Computed values

crystal; space group; system; theory; remark; result; measured
rhombohedral CaSb₂S₄; No. 166; -; rev-vdW-DF2; -; calculated smallest direct gap 0.808 eV; -
tetragonal TlZr₂; No. 139; -; MACE-MPA-0 (machine-learned potential); without LO-TO splitting; highest zone-center phonon frequency 159 cm⁻¹; -
hexagonal CoMnGe; No. 194; +2.4% biaxial strain in the (10-10) plane; HSEsol; -; "density of states within about 0.2 eV of the Fermi level 0.277 states/eV per atom; spin polarisation near the Fermi level -17.54 %; largest spin moment on one atom 3.926 μB; energy relative to the unstrained cell 9.851 meV/atom; mean in-plane stress, positive in tension 5.028 GPa"; CoMnGe (hexagonal Ni2In-type, P63/mmc): ordered moment 2.4 μB (for Mn, NMR)
tetragonal TiW₂Ta₃; No. 123; -; HSE06; doubtful: it includes the strain energy of another functional's geometry; formation energy 0.0 eV per atom; -
ZnAg; I41/amd; -; PBEsol; -; "resistivity times mean free path, ρλ (in the basal plane) 8.869 10⁻¹⁶ Ω m²; resistivity times mean free path, ρλ (along c) 18.48 10⁻¹⁶ Ω m²"; -
wolframite-type ScNbO4; P2/c; on the lattice of InNbO4; r2SCAN; -; "mean distance to the nearest neighbour 1.958 Å; mean distance from the Sc site to its 6 nearest neighbours 2.154 Å"; -
tetragonal HfZnN₂; No. 122; +0.8% biaxial strain in the (001) plane; r2SCAN+D3(BJ); -; "energy relative to the unstrained cell 0.794 meV/atom; mean in-plane stress, positive in tension 1.185 GPa"; -
tetragonal Ga₃RuSr; No. 107; -; PBEsol; -; volume 20 Å³ per atom; -